## Nb7Sn (space group I4/mmm)
DFT (PBEsol) results
V/N: 18.0 Å^3/atom

## monoclinic ordered K0.5Rb2.5AgBr2 (space group C2/m, monoclinic), -0.75% strain applied along the [100] axis
MACE-MPA-0 (machine-learned potential) results
V/N: 43.4 Å^3/atom

## La2P (space group I4/mmm), -0.75% biaxial strain in the (001) plane
DFT (PBEsol) results
V/N: 25.8 Å^3/atom

## NaSr2Ca2B3N6 (space group Fmmm)
r2SCAN meta-GGA results
V/N: 14.3 Å^3/atom

## hexagonal ordered Ga0.5Al0.5Se (space group P-6m2, hexagonal), -3% biaxial strain parallel to (0001)
r²SCAN+D3(BJ) results
V/N: 23.6 Å^3/atom

## ScAgSe2 (space group P-421m)
SevenNet-0 (machine-learned potential) results
V/N: 22.4 Å^3/atom

## Hf2Rh2Zn (space group Immm)
vdW-DF-cx results
V/N: 17.0 Å^3/atom

## monoclinic AuSi4Sb2 (space group C2/m, monoclinic), -2% biaxial strain parallel to (001)
DFT-LDA results
V/N: 20.2 Å^3/atom

## monoclinic SbIn3S6 (space group P21/m, monoclinic)
r2SCAN meta-GGA results
V/N: 24.0 Å^3/atom

## rhombohedral AgZn4As3 (space group R-3m, rhombohedral)
r2SCAN meta-GGA results
V/N: 19.5 Å^3/atom

## orthorhombic Ca2La2CuAgO8 (space group Amm2, orthorhombic)
DFT (PBEsol) results
V/N: 13.1 Å^3/atom

## tetragonal Au5NiAs (space group P4/mmm, tetragonal)
HSE06 hybrid DFT results
V/N: 17.7 Å^3/atom

## orthorhombic AgInTe2 (silver indium ditelluride) (space group Pca21, orthorhombic)
DFT (PBEsol) results
V/N: 33.2 Å^3/atom
experimental value: AgInTe2 (I-42d): volume = 33.02 Å³/atom (diffraction)

## monoclinic WNbSSe3 (space group C2/m, monoclinic)
rev-vdW-DF2 results
V/N: 20.6 Å^3/atom

## Ti5WMn4 (space group P4/mmm), at 12 GPa
HSE06 hybrid DFT results
V/N: 12.8 Å^3/atom

## rhombohedral Ag9Al5Cd (space group R3, rhombohedral)
HSE06 hybrid DFT results
V/N: 18.8 Å^3/atom